Simulation summary

Calculations on a (11-20)-oriented surface of rhombohedral ordered ZnS$_{0.6}$Se$_{0.4}$ (space group R3m, rhombohedral) (film thickness 7.6 Å) with HSE06 yield a theoretical min. direct gap of 3.582 eV.
With GLLB-SC, we obtain for a sheet of 1T-HfS2 (space group P-3m1) (1 layer) a theoretical min. direct gap of 3.262 eV.
With HSE06, we obtain for a (001)-oriented surface of α-BH$_4$K (space group F-43m, cubic) (film thickness 10.0 Å) a theoretical min. direct gap of 6.887 eV.
With HSE06@PBE, we obtain for zinc-blende TeZn a theoretical min. direct gap of 2.209 eV. Measurements on TeZn (F-43m) find a band gap of 2.26 eV.
Calculations on the (11-20) surface of InAlSb2 (space group P3m1) (4.5 Å film) with HSE06@PBE yield a theoretical min. direct gap of 1.987 eV.
With PBEsol, we obtain for tetragonal AlPS$_4$ (space group I-4, tetragonal) a theoretical min. direct gap of 2.451 eV.
With PBE+D3(BJ), we obtain for a (100) film of BaHCl (about 9 Å thick, with Sr for the outermost Ba) a theoretical min. direct gap of 4.074 eV.
Calculations on the (11-20) surface of ScCdInO4 (space group R3m) (8.5 Å film) with PBE0+D3(BJ)-ATM yield a theoretical min. direct gap of 3.886 eV.
With PBEsol+D3(BJ), we obtain for γ-GaSe (space group R3m, rhombohedral) a theoretical min. direct gap of 0.805 eV. When GaSe (R3m) is measured, the band gap is 2.0 eV.
Calculations on a two-dimensional structure of orthorhombic OSn (space group Pmn2$_1$, orthorhombic) (number of layers: 1) with LDA yield a theoretical min. direct gap of 2.794 eV. Measurements on bulk OSn (P4/nmm) find a smallest direct gap of 2.27 eV.
Calculations on a (100)-oriented surface of high-temperature tetragonal NbO$_5$P (film thickness 16.1 Å) with PBEsol yield a theoretical min. direct gap of 2.599 eV.
With PBE+D3, we obtain for a (11-20)-oriented surface of wurtzite AlN (film thickness 7.8 Å) a theoretical min. direct gap of 2.780 eV. Experimentally, bulk AlN (wurtzite, P63mc) has a band gap of 6.0 eV (300 K).
Calculations on a (110)-oriented surface of tetragonal GaLiO$_2$ (space group P4/mmm, tetragonal) (film thickness 8.5 Å) with PBE yield a theoretical min. direct gap of 1.097 eV. As measured, bulk GaLiO2 (orthorhombic, Pna21) has a band gap of 5.6 eV.
Calculations on a sheet of In2SeS (space group P3m1) (2 layers) with HSE06@PBE yield a theoretical min. direct gap of 1.851 eV.
Calculations on orthorhombic ordered AlP$_{0.5}$As$_{0.5}$ (space group Pmn2$_1$, orthorhombic) with HSEsol yield a theoretical min. direct gap of 1.994 eV.
Calculations on a (010)-oriented surface of orthorhombic Ga$_2$InP$_3$ (space group Imm2, orthorhombic) (film thickness 11.8 Å) with PBE yield a theoretical min. direct gap of 1.568 eV.